| formula | space group | system | expt. | theory | remark | V/N [Å3/atom] |
|---|---|---|---|---|---|---|
| Po1 Se3 | Im-3m | under biaxial strain of +0.75% in the (001) plane | - | DFT (r2SCAN) | - | 26.2 |
| ordered Sn0.5Ge0.5Se0.125S0.125Te0.75 | P-1 | under biaxial strain of -1.2% in the (001) plane | - | PET-MAD-S 1.6 (machine-learned potential) | - | 27.8 |
| Mn1 S1 | P63mc | - | Mn1 S1 (F-43m): volume = 21.95 Å³/atom (diffraction) | hybrid DFT (HSE06) | not the ground state | 23.0 |
| Ni5 Ti1 | Cmmm | - | - | DFT-PBEsol | - | 11.0 |
| Ba1 S3 Si1 | C2/m | - | - | hybrid DFT (HSE06) | - | 25.7 |
| ordered SnS0.4Se0.2Te0.4 | R-3m | under biaxial strain of +0.8% in the (0001) plane | - | optPBE-vdW | - | 29.4 |
| Hg1 Mn1 S1 Se1 | Cm | - | - | hybrid DFT (HSE06) | - | 26.0 |
| Ba2 F6 Zn1 | I4/mmm | - | - | SevenNet-l3i5 (machine-learned potential) | - | 16.0 |
| Au1 Ca2 Cl1 O2 | R-3m | under biaxial strain of +1% in the (0001) plane | - | DFT (LDA) | - | 17.9 |
| Fe2 Mn4 Ni3 Pt1 | P4mm | - | - | MACE-MPA-0 (machine-learned potential) | - | 12.2 |
| Mo3Rh4Ni | Cmm2 | - | - | DFT-PBEsol | - | 13.9 |
| Cr1 Mo1 N4 V2 | P-3m1 | under biaxial strain of -1% in the (0001) plane | - | DFT (r2SCAN) | - | 8.6 |